Computed values

intermetallic PdMg₃ (Pm3̄m, no. 221)
functional: PBEsol
lattice parameter along the a axis: 4.158 angstrom
crystal density: 4.143 g/cc
mean distance to the closest neighbouring atom: 2.940 angstrom
minimum nearest-neighbour distance: 2.940 angstrom

Co3Pt2Ni2 (I4/mmm), Ag substituting for Pt, 25% Ag
functional: PBE
lattice parameter along the a axis: 2.660 angstrom
c: 24.75 angstrom
average of the 12 shortest interatomic distances from the doping site: 2.685 angstrom
change in cell volume per atom: 0.811 %

WMoSeTe3 (P3m1), Cl substituting for Se, 1 in 4
functional: rev-vdW-DF2
lattice parameter along the a axis: 3.477 angstrom
c: 13.75 angstrom
average of the 3 shortest interatomic distances from the doping site: 2.523 angstrom
change in cell volume per atom: -0.390 %

silver aluminum ditelluride (AgAlTe₂) (Pm, no. 6), cadmium on the silver site (site 3 of 4), 12.5% Cd
functional: PBEsol
lattice parameter along the a axis: 7.600 angstrom
lattice parameter b: 7.802 angstrom
c: 7.324 angstrom
average of the 4 shortest interatomic distances from the doping site: 2.870 angstrom
change in cell volume per atom: 0.763 %

2H-TaS2 (P63/mmc)
functional: PBE+D3(BJ)
lattice parameter along the a axis: 3.300 angstrom
c: 11.73 angstrom
crystal density: 7.357 g/cc
mean distance to the closest neighbouring atom: 2.467 angstrom
mean interlayer distance: 5.865 angstrom
expt.: a = 3.317, c = 12.11 Å (powder XRD), density = 6.86 g/cm³ (hexagonal)

Ge1 Si7 Ti2 V2 (C2, no. 5), copper on the silicon site (next to 5 Si, 3 Ti and 2 V), 14.3% Cu
functional: PBE
lattice parameter along the a axis: 8.544 angstrom
lattice parameter b: 8.156 angstrom
c: 4.761 angstrom
average of the 10 shortest interatomic distances from the doping site: 2.634 angstrom
change in cell volume per atom: 0.936 %

NbWSe3Te (P3m1), P substituting for Se (site 3 of 3), 1 in 12
functional: PBE+D3(BJ)
lattice parameter along the a axis: 3.391 angstrom
c: 12.80 angstrom
average of the 3 shortest interatomic distances from the doping site: 2.435 angstrom
change in cell volume per atom: -1.474 %

Cu₂InAlSe₄ (copper indium aluminum selenide) (P3̄m1, no. 164)
functional: PBE
lattice parameter along the a axis: 3.956 angstrom
c: 14.75 angstrom

zinc-blende aluminium antimonide, cadmium on the aluminum site, 1 in 27
functional: PBEsol
lattice parameter along the a axis: 6.178 angstrom
average of the 4 shortest interatomic distances from the doping site: 2.752 angstrom
change in cell volume per atom: 0.422 %

rutile osmium(IV) oxide, hydrogen on the oxygen site, 1 in 16
functional: PBEsol
lattice parameter along the a axis: 4.479 angstrom
c: 3.158 angstrom
average of the 3 shortest interatomic distances from the doping site: 1.934 angstrom
change in cell volume per atom: -0.733 %

intermetallic Cu₅Al₃ (C2/m, no. 12), iron on the copper site (next to 2 Al and 10 Cu), 1 in 15
functional: PBEsol
lattice parameter along the a axis: 11.06 angstrom
lattice parameter b: 2.745 angstrom
c: 8.638 angstrom
average of the 12 shortest interatomic distances from the doping site: 2.601 angstrom
change in cell volume per atom: 0.009 %

Nb₂CSn MAX phase, oxygen on the carbon site, 12.5% O
functional: r2SCAN
lattice parameter along the a axis: 3.278 angstrom
c: 13.67 angstrom
average of the 6 shortest interatomic distances from the doping site: 2.224 angstrom
change in cell volume per atom: -0.035 %

BiScSTe2 (R3m)
functional: PBE+D3(BJ)
lattice parameter along the a axis: 4.046 angstrom
c: 59.03 angstrom

LaRu₂Si₂ (lanthanum ruthenium silicide) (I4/mmm, no. 139)
functional: PBEsol
lattice parameter along the a axis: 4.199 angstrom
c: 9.846 angstrom
expt.: a = 4.22, c = 9.951 Å (diffraction)

Pd2 Se2 Te4 Ti1 (P3m1, no. 156), phosphorus on the tellurium site (site 1 of 4), 1 in 16
functional: PBE+D3(BJ)
lattice parameter along the a axis: 3.848 angstrom
c: 15.98 angstrom
average of the 3 shortest interatomic distances from the doping site: 2.407 angstrom
change in cell volume per atom: -1.073 %

diantimony trisulfide (Sb₂S₃) (C2/m, no. 12), bismuth on the sulfur site (3-fold site), 1 in 18
functional: r2SCAN+D3(BJ)
remark: doubtful
lattice parameter along the a axis: 14.19 angstrom
change in cell volume per atom: -0.829 %

zinc-blende GaAs (F-43m)
functional: PBEsol
lattice parameter along the a axis: 5.662 angstrom
expt.: a = 5.653 Å (zincblende, table headed low temperature)

fcc nickel, substitutional manganese impurity, 6.25% Mn
functional: PBEsol
lattice parameter along the a axis: 3.475 angstrom
average of the 12 shortest interatomic distances from the doping site: 2.466 angstrom
change in cell volume per atom: 0.964 %

ordered Ga₀.₅Al₀.₅N (R3̄m, no. 166), carbon on the nitrogen site, 12.5% C
functional: PBE
lattice parameter along the a axis: 2.970 angstrom
c: 14.54 angstrom
average of the 6 shortest interatomic distances from the doping site: 2.097 angstrom
change in cell volume per atom: 1.847 %

Pt3 Se4 Te2 (P3m1, no. 156)
functional: PBE+D3(BJ)
lattice parameter along the a axis: 3.876 angstrom
c: 14.60 angstrom

C1 N4 Zr5 (I4/mmm, no. 139)
functional: PBE
lattice parameter along the a axis: 3.265 angstrom
c: 23.12 angstrom
crystal density: 7.061 g/cc
mean distance to the closest neighbouring atom: 2.302 angstrom
minimum nearest-neighbour distance: 2.296 angstrom

TiSi2O6 (C222), Hf substituting for Ti, 1 in 4
functional: PBEsol
lattice parameter along the a axis: 5.178 angstrom
lattice parameter b: 9.554 angstrom
c: 5.882 angstrom
average of the 4 shortest interatomic distances from the doping site: 1.937 angstrom
change in cell volume per atom: 1.799 %

Ta₄Nb₂N₃ (tantalum niobium nitride) (C2/m, no. 12)
functional: r2SCAN
lattice parameter along the a axis: 5.289 angstrom
lattice parameter b: 9.197 angstrom
c: 4.950 angstrom
∠(a, c) of the conventional cell: 90.15 degrees

Hf1 Se2 Te2 Zr1 (P2/m, no. 10)
functional: PBE+D3(BJ)
lattice parameter along the a axis: 6.409 angstrom
lattice parameter b: 3.791 angstrom
c: 6.580 angstrom
crystal density: 7.098 g/cc
mean distance to the closest neighbouring atom: 2.741 angstrom
∠(a, c) of the conventional cell: 92.39 degrees

K₂NaCl₃ (potassium sodium chloride) (P3̄m1, no. 164), mercury on the sodium site, 1 in 4
functional: PBE
lattice parameter along the a axis: 4.385 angstrom
c: 10.71 angstrom
average of the 6 shortest interatomic distances from the doping site: 3.078 angstrom
change in cell volume per atom: 2.148 %

wurtzite cadmium(II) selenide
functional: r2SCAN
lattice parameter along the a axis: 4.344 angstrom
c: 7.085 angstrom
expt.: a = 4.3, c = 7.01 Å (wurtzite, 300 K)

rock-salt lanthanum monotelluride (Fm3̄m, no. 225)
functional: PBEsol
lattice parameter along the a axis: 6.385 angstrom
crystal density: 6.801 g/cc
mean distance to the closest neighbouring atom: 3.192 angstrom
minimum nearest-neighbour distance: 3.192 angstrom
expt.: a = 6.41 Å (rock-salt), density = 6.68 g/cm³ (cubic, theoretical density)

ordered Ge₀.₁₂₅Si₀.₈₇₅ (Pm, no. 6), gallium on the germanium site, 1 in 4
functional: r2SCAN
lattice parameter along the a axis: 6.388 angstrom
lattice parameter b: 3.827 angstrom
c: 6.673 angstrom
average of the 4 shortest interatomic distances from the doping site: 2.390 angstrom
change in cell volume per atom: 0.013 %

NbReSi (niobium rhenium silicide) (P6̄2m, no. 189)
functional: PBE
lattice parameter along the a axis: 6.866 angstrom
c: 3.316 angstrom
crystal density: 11.31 g/cc
mean distance to the closest neighbouring atom: 2.544 angstrom
minimum nearest-neighbour distance: 2.428 angstrom
expt.: a = 6.719, c = 3.485 Å (hexagonal ZrNiAl-type, 300 K, powder XRD)

magnesium aluminium oxide (MgAl₂O₄) (R3m, no. 160), mercury on the aluminum site (4-fold site), 1 in 8
functional: PBEsol
lattice parameter along the a axis: 5.765 angstrom
c: 14.53 angstrom
average of the 4 shortest interatomic distances from the doping site: 2.155 angstrom
change in cell volume per atom: 5.313 %

ordered AlSe₀.₇₅S₀.₂₅ (P3m1, no. 156)
functional: PBE+D3(BJ)
lattice parameter along the a axis: 3.687 angstrom
c: 16.13 angstrom

β-tin-type indium monoantimonide (I4̄m2, no. 119)
functional: PBEsol
lattice parameter along the a axis: 5.816 angstrom
c: 3.166 angstrom
crystal density: 7.339 g/cc
mean distance to the closest neighbouring atom: 3.014 angstrom
minimum nearest-neighbour distance: 3.014 angstrom
expt.: InSb (F-43m): density = 5.78 g/cm³ (300 K)